{"compound": "BaGa2Al2", "space_group": "C2/m", "method": "DFT (PBE)", "formation energy from the elements [eV per atom]": -0.40}
{"compound": "T1-phase NaNbO3", "space_group": "Cmcm", "system": "-3% biaxial strain in the (001) plane", "method": "DFT (PBEsol)", "unit-cell edge length a [Å]": 7.489, "b [Å]": 7.572, "lattice constant c [Å]": 7.929, "D_calc [g/cc]": 4.842, "mean nearest-neighbour (NN) spacing [Å]": 2.042, "min. Nb–1NN distance [Å]": 1.948, "experiment": "unstrained NaNbO3 (lueshite, Pbcm): density = 4.44 g/cm³"}
{"compound": "Mg2Zn2S2SeTe", "space_group": "P1", "method": "PET-OMat-S (machine-learned potential)", "atomic volume [A^3/atom]": 24.8}
{"compound": "frohbergite (iron ditelluride)", "method": "rev-vdW-DF2", "atomic volume [A^3/atom]": 21.1, "experiment": "volume = 21.44 Å³/atom (diffraction)"}
{"compound": "Pd5AlI2", "system": "nanosheet, uniaxial strain of +0.75% in the sheet plane, transverse to the shortest primitive vector", "method": "DFT (PBE)", "work function φ [eV]": 4.29}
{"compound": "BP", "space_group": "P-6m2", "system": "started as WC type", "method": "DFT (LDA)", "atomic volume [A^3/atom]": 10.0, "experiment": "BP (F-43m): volume = 11.77 Å³/atom (diffraction)"}
{"compound": "HoB2", "space_group": "P6/mmm", "system": "+1% biaxial strain in the (0001) plane", "method": "DFT (PBE)", "unit-cell edge length a [Å]": 3.296, "lattice constant c [Å]": 3.841, "D_calc [g/cc]": 8.575, "mean nearest-neighbour (NN) spacing [Å]": 2.170, "min. B–1NN distance [Å]": 1.903, "largest B–ligand distance in the first coordination shell [Å]": 1.903, "experiment": "unstrained HoB2 (P6/mmm): a = 3.283, c = 3.815 Å (polycrystal, powder X-ray diffraction); unstrained HoB2 (hexagonal, P6/mmm): density = 8.72 g/cm³ (theoretical density)"}
{"compound": "ordered Sn0.25Si0.75O2", "space_group": "P3", "method": "DFT (PBEsol)", "average electron effective mass [m_e]": 0.75}